We ran HISS on YNi$_{3}$Cu$_{2}$ (P6/mmm) and found that its density of states within about 0.2 eV of the Fermi level is 0.368 states/eV per atom.
We ran SevenNet-l3i5 (machine-learned potential) on Sc$_{2}$Fe$_{3}$Ir (R$\bar{3}$m) and found that its bulk modulus is 134 GPa.
When Sn$_{5}$PbTe$_{6}$ (P$\bar{3}$1m) is calculated with HSE03, the calculated band gap is 0.00 eV.
When ScCuOTe (P4/nmm) is calculated with PET-OMAD-S (machine-learned potential), the lowest optical phonon at the zone centre (negative if imaginary) is 41.69 cm⁻¹.
When Li2MgCdN2 (R3m) (on the lattice of Li2MgZnN2) is calculated with CAM-B3LYP, the calculated smallest direct gap is 5.231 eV.
We ran GGA-PBEsol on Cs4Na4PoTe3 (I4mm) (remark: without LO-TO splitting) and found that its highest zone-center phonon frequency is 177 cm-1.
When ZrMo2Se8 (C2/m) is calculated with rVV10, the calculated band gap is 0.00 eV.
We ran GGA-PBEsol on VRu$_{2}$ (Immm) (ε$_{biax}$ = -0.8% in the (100) plane) (remark: without LO-TO splitting) and found that its highest zone-center phonon frequency is 242 cm-1.
We ran MACE-MPA-0 (machine-learned potential) on LaScGe$_{2}$ (Amm2) (remark: without LO-TO splitting) and found that its highest zone-center phonon frequency is 187 cm-1.
We ran GGA-PBEsol on LaNiSb (P63/mmc) and found that its lattice constant a is 4.365 Å, its lattice constant c is 8.342 Å, its density is 7.706 g/cm³ and its mean distance to the nearest neighbour is 2.770 Å. As measured, LaNiSb (P63/mmc) has a = 4.406, c = 8.396 Å (X-ray powder diffraction).
When KMg$_{4}$As$_{3}$ (R$\bar{3}$m) is calculated with GGA-PBEsol, the hole mass (harmonic mean over directions) is 0.276 m_e, the shear modulus (Hill average) is 25.38 GPa, the Young's modulus (Hill average) is 62.00 GPa, the elastic constant C11 is 84.67 GPa and the elastic constant C12 is 31.72 GPa.
We ran PET-OMat-S (machine-learned potential) on Cs2Li2SSe (P4mm) and found that its formation energy is -1.19 eV/atom.
We ran SG4 on ordered MgS$_{0.8}$Te$_{0.2}$ (I$\bar{4}$m2) (ε$_{biax}$ = +2% in the (001) plane) and found that its lowest optical phonon at the zone centre (negative if imaginary) is 48.55 cm⁻¹, its mean electronic relative permittivity is 4.605, its long-wavelength refractive index (mean over directions) is 2.146 and its birefringence (extraordinary less ordinary index) is -0.001.
When SrRuTeO$_{6}$ (P312) (uniaxially strained by -1.6% along [0001]) is calculated with MACE-MPA-0+D3(BJ) (machine-learned potential), the lowest optical phonon at the zone centre (negative if imaginary) is 125.3 cm⁻¹.
When ordered Sn$_{0.25}$Si$_{0.75}$ (P$\bar{6}$m2) (fixed GeSi$_{3}$ cell) is calculated with GGA-PBEsol, the density of states within about 0.2 eV of the Fermi level is 0.135 states/eV per atom.
When SrAgCuSi$_{2}$ (F222) is calculated with r²SCAN, the volume is 18.8 Å³/atom.
We ran PET-OMAD-S (machine-learned potential) on CdHg$_{3}$Se$_{3}$Te (Cm) and found that its shear modulus (Hill average) is 12.70 GPa, its Young's modulus (Hill average) is 34.91 GPa, its highest zone-centre vibration of the computed cell is 176.5 cm⁻¹, its Poisson's ratio (Hill average) is 0.375, its longitudinal speed of sound in a polycrystal is 2.917 km/s and its transverse speed of sound in a polycrystal is 1.306 km/s.
When Zn2Hg4TeSe5 (Cm) is calculated with r²SCAN, the highest zone-centre vibration of the computed cell is 210.3 cm⁻¹.
When Ba2IrCu (R3m) is calculated with DFT-LDA (remark: doubtful: it includes the strain energy of another functional's geometry), the formation energy is -0.07 eV/atom.
We ran r²SCAN on A15 V$_{3}$Ge and found that its calculated band gap is 0.00 eV. In experiments on V3Ge (Pm-3n), the band gap is 0 eV (A15, a metal, no gap).
We ran GW (G0W0@r2SCAN) on Sb3O4Br (P4/mmm) and found that its onset of strong absorption (10 per μm) is 3.234 eV, its reflectance at 589 nm is 21.41 %, its refractive index at 589 nm is 2.723, its extinction coefficient at 589 nm is 0.001, its refractive index at 193 nm is 2.577 and its extinction coefficient at 193 nm is 1.918.
We ran ωB97X on ordered Si$_{0.5}$Ge$_{0.25}$Sn$_{0.25}$ (Fmm2) (2 GPa) and found that its calculated smallest direct gap is 4.955 eV.
We ran N12 on TiPt$_{4}$Al$_{3}$ (P4/mmm) and found that its density of states within about 0.2 eV of the Fermi level is 0.494 states/eV per atom.
When Cs$_{2}$Pd$_{2}$PtSe$_{4}$ (Fmmm) (ε$_{biax}$ = +0.75% in the (010) plane) is calculated with AM05, the calculated smallest direct gap is 1.150 eV.